First-principles data

crystal & space group & system & theory & remark & result & experiment \\
\hline
cubic gallium mononitride & - & - & PBE & - & calculated minimum direct band gap 1.541 eV & band gap = 3.3 eV (zincblende, 0 K, direct) \\
RbVGe$_{3}$O$_{8}$ & Cm, monoclinic & - & PBE+U & - & lattice parameter along the a axis 14.06 Å; b-axis length 2.980 Å; c 9.989 Å; β angle of the conventional unit cell 133.9 deg & - \\
ScCdInO$_{4}$ (scandium cadmium indium oxide) & R3m, rhombohedral & - & MACE-MPA-0+D3(BJ) (machine-learned potential) & without LO-TO splitting & highest-frequency Γ mode without LO–TO splitting 557 cm-1 & - \\
yttrium orthoniobate (YNbO$_{4}$) & P2$_{1}$, monoclinic & - & HSE06@PBE & - & calculated minimum direct band gap 4.959 eV & YNbO4 (C2/c): optical gap = 4.3 eV (luminescence excitation spectrum) \\
hafnium(IV) oxide (HfO$_{2}$) & Pca2$_{1}$, orthorhombic & (001) in-plane biaxial strain of +1.5% & CHGNet 0.3.0 (machine-learned potential) & - & cell volume per atom 11.6 Å3/atom & unstrained HfO2 (P21/c): volume = 11.53 Å³/atom (diffraction) \\
griceite (lithium fluoride) & - & +1% [001] uniaxial strain & PBE & - & ρ 2.565 g/cm³; mean nearest-neighbour distance 2.024 Å; shortest Li–neighbor distance in the first coordination shell 2.024 Å; distance from lithium to the furthest atom in its first coordination sphere 2.050 Å; mean lateral strain ε$_{lat}$ -0.280 % & unstrained LiF (Fm-3m): density = 2.59 g/cm³ \\
Ta2O5 & Cmmm & +0.8% uniaxial strain along [100] & r2SCAN & - & hole effective mass (harmonic mean over directions) 2.128 m_0; strain energy E$_{s}$ 0.726 meV atom⁻¹; stress along the uniaxial loading direction (positive for tension) 2.237 GPa & - \\
Ru-Ir compound RuIr$_{5}$ & C2/m, monoclinic & -1.2% [001] uniaxial strain & MACE-MPA-0 (machine-learned potential) & - & cell volume per atom 14.2 Å3/atom & - \\
sodium metabismuthate (NaBiO$_{3}$) & R3c, rhombohedral & in the NaNbO$_{3}$ lattice & PBEsol & - & calculated bandgap energy 0.92 eV & unstrained NaBiO3 (R-3): band gap = 2.62 eV \\
Ga4AlAs5 & Imm2 & - & SevenNet-0 (machine-learned potential) & - & polycrystalline shear modulus in the Voigt-Reuss-Hill approximation 27.75 GPa; E$_{Hill}$ 72.12 GPa & - \\
BaSrZr2O6 & Amm2 & +1.5% biaxial strain in the (100) plane & PBEsol & - & cell volume per atom 14.7 Å3/atom & - \\
2H-SnS2 & P-3m1 & +2% biaxial strain in the (0001) plane & LDA & - & calculated minimum direct band gap 0.945 eV & unstrained SnS2 (CdI2 type (C6), P-3m1): smallest direct gap = 2.88 eV (direct transition, optical absorption) \\
BST 50/50 (BaSrTi$_{2}$O$_{6}$) & P4/mmm, tetragonal & (110) in-plane biaxial strain of -1% & PBEsol & - & calculated minimum direct band gap 1.990 eV & BaSrTi2O6 (alloy, Pm-3m): smallest direct gap = 3.96 eV (film, optical transmittance) \\
Ru-Ni-Cu compound RuNiCu & P3m1, trigonal & - & PBE & - & ρ 9.947 g/cm³; mean nearest-neighbour distance 2.538 Å; lattice parameter along the a axis 2.612 Å; c 6.309 Å; mean Ru-site bond distance (CN = 12) 2.611 Å & - \\
TaOS & Pmn2$_{1}$, orthorhombic & in the TaOSe lattice & PBEsol & - & electronic density of states near the Fermi level (within about 0.2 eV) 0.469 states/eV per atom & - \\
magnetite (triiron tetraoxide) & - & (001) in-plane biaxial strain of -1.6% & PBE & doubtful: the average over energy may be far from the value at the Fermi level itself, and can even change the other way & spin polarization near the Fermi level -66.73 % & - \\